Simulation summary

Task: estimate the DD-RSH-CAM result for 3R-WS2 [R3m] (-0.8% uniaxial strain along [1-100]).
Answer: calculated E_g 1.75 eV
Measurements on unstrained WS2 (3R, R3m) find an optical gap of 2.07 eV.

Q: What does optB86b-vdW give for ZnMoN2 (zinc molybdenum nitride) [P63mc] ((10-10)-plane biaxial strain: +3%, cell clamped out of plane)?
A: The calculated E_g is 0.00 eV.

Q: What does revTPSS give for CdMg2BN3 [P63/mmc] (lattice fixed to that of Mg2ZnBN3)?
A: The calculated E_g is 0.00 eV.

Task: estimate the HSE06 result for Sc3N2 (scandium nitride) [C2/m].
Answer: calculated E_g 0.00 eV

Task: estimate the PBEsol+D3 result for 4H-carborundum ((11-20)-plane biaxial strain: -1.5%, cell clamped out of plane).
Answer: calculated E_g 2.03 eV
As measured, unstrained SiC (4H, P63mc) has a band gap of 3.3 eV.

Task: estimate the HSE06 result for MgBi4O8 (magnesium bismuth oxide) [P-1] (under biaxial strain of +1% in the (001) plane).
Answer: calculated E_g 1.94 eV

Q: What does MGGAC give for orthorhombic perovskite barium titanium oxide (+0.75% shear deformation between [001] and [010])?
A: The calculated E_g is 2.85 eV.
Experimentally, BaTiO3 (P4mm) has a band gap of 3.3 eV (n-type).

Task: estimate the MS2 result for PbCdAg2S2Se2 [Fmm2] (+1.2% shear deformation between [100] and [010]).
Answer: calculated E_g 0.00 eV

Task: estimate the HSE06+D3(BJ) result for Bi2SSeCl2 [Cm].
Answer: calculated E_g 2.00 eV

Q: What does CAM-B3LYP give for strontium dialuminate [C2/c] (under biaxial strain of -1% in the (001) plane)?
A: The calculated E_g is 8.96 eV.
Experimentally, SrAl4O7 (C2/c) has an optical gap of 5.11 eV (powder, doped with 15% Dy3+, combustion synthesis, UV absorption).

Task: estimate the DD-r2SCANH+SOC result for SrPbSn2O6 (strontium lead tin oxide) [R3] (+1.6% [0001] uniaxial strain, lateral dimensions fixed).
Answer: calculated E_g 4.42 eV

Task: estimate the HSE06 result for AgCuAl2O4 (silver copper aluminum oxide) [P-6m2].
Answer: calculated E_g 2.48 eV

Q: What does HSE06 give for Ga3In3Sb5As [P3m1]?
A: The calculated E_g is 0.00 eV.

Q: What does LDA (VWN) give for intermetallic K2MgCdBi2 [P-4m2]?
A: The calculated E_g is 0.00 eV.

Q: What does HSE06 give for body-centered cubic barium metal (under biaxial strain of +3% in the (001) plane)?
A: The calculated E_g is 0.00 eV.
When unstrained Ba (Im-3m) is measured, the band gap is 0 eV (a metal, no gap).

Q: What does PBEsol give for AgCuLa2Mg2P4 [Cm]?
A: The calculated E_g is 0.53 eV.

Q: What does PBEsol give for Ga3InP3Sb [R3m] (under biaxial strain of +0.5% in the (0001) plane)?
A: The calculated E_g is 0.00 eV.

Task: estimate the HSE06 result for PbCaO2S [P4mm] (remark: doubtful).
Answer: calculated E_g 0.37 eV

Task: estimate the vdW-DF-cx result for BiSeCl [P63mc].
Answer: calculated E_g 1.24 eV

Task: estimate the r2SCAN+D3(BJ) result for LiC2S2 [C2/m].
Answer: calculated E_g 1.04 eV

Task: estimate the HSE06 result for Ba2Ca4SeS5 [C2/m].
Answer: calculated E_g 3.15 eV

Task: estimate the optB86b-vdW result for ordered PbSe0.5S0.5 [C2/m].
Answer: calculated E_g 0.40 eV
As measured, PbSe0.5S0.5 (alloy, Fm-3m) has a band gap of 0.33 eV (300 K).

Q: What does HSEsol give for Ti2Pt2NiCuAl2 [P-4m2] (-3% uniaxial strain along [001], other dimensions held)?
A: The calculated E_g is 0.00 eV.

Task: estimate the HSE06 result for ordered Sn0.125Si0.875 [Cmm2].
Answer: calculated E_g 0.64 eV